DFT results

Within RPBE, calcium metavanadate (C2/m, #12) (remark: it relaxed far from the starting structure) is found to have a formation energy of -2.52 eV/atom. In experiments on it, the formation enthalpy is -2330 kJ/mol, or -2.683 eV/atom (298 K). thorium oxide (Fm-3m, #225) was studied in DFT (PBEsol), where its formation energy equals -3.96 eV/atom. In the lab, ThO2 (Fm-3m) shows a formation enthalpy of -1227.5 kJ/mol. L12 NbRh3 was studied in optB86b-vdW, where its formation energy equals -0.54 eV/atom. C15 ZrCr2 was studied in LAK, where its formation energy equals 0.12 eV/atom. Within vdW-DF-cx, Ti3GeC2 MAX phase is found to have a formation energy of -0.96 eV/atom. gadolinium calcium oxoborate (Cm, #8) was studied in BEEF-vdW, where its formation energy equals -3.04 eV/atom. SbO2 (Pna21) was studied in BEEF-vdW, with its ensemble's spread, where its formation energy equals -1.32 eV/atom. As measured, SbO2 (Pna21) has a formation enthalpy of -907.5 kJ/mol for Sb2O4 (cervantite, 298.15 K). cubic zirconium oxide (Fm-3m, #225) was studied in r2SCAN+D4, where its formation energy equals -3.75 eV/atom. Experiment gives ZrO2 (monoclinic, P21/c) a formation enthalpy of -1101 kJ/mol. Within HSE06 hybrid DFT, BaSnS2 (P21/c) is found to have a formation energy of -1.42 eV/atom. Within revPBE, Magnéli phase tetratitanium heptoxide is found to have a formation energy of -2.81 eV/atom. When it is measured, the formation enthalpy is -3404.5 kJ/mol (single crystal, 298.15 K, 3rd law equilibria). BaSO4 (Pnma) was studied in optB88-vdW, where its formation energy equals -2.41 eV/atom. In experiments on it, the formation enthalpy is -1465 kJ/mol (298.15 K). YAg2 (I4/mmm, #139) was studied in DFT (PBEsol), where its formation energy equals -0.35 eV/atom. Experimentally, it has a formation enthalpy of -79.8 kJ/mol (high-temperature direct synthesis calorimetry). Within BLYP, orthorhombic PdS2 (Pbca) (remark: it relaxed far from the starting structure) is found to have a formation energy of -0.29 eV/atom. Measurements on it find a formation enthalpy of -81.2 kJ/mol, or -0.281 eV/atom (298 K). Within DFT (PBE), NaInSe2 (R-3m, #166) is found to have a formation energy of -0.80 eV/atom. KIn(TeO3)2 (Pnma, #62) was studied in HSE06, corrected for spin-orbit coupling, where its formation energy equals -1.32 eV/atom. Within PBE0, SmPd2Al3 (P6/mmm, #191) is found to have a formation energy of -1.01 eV/atom.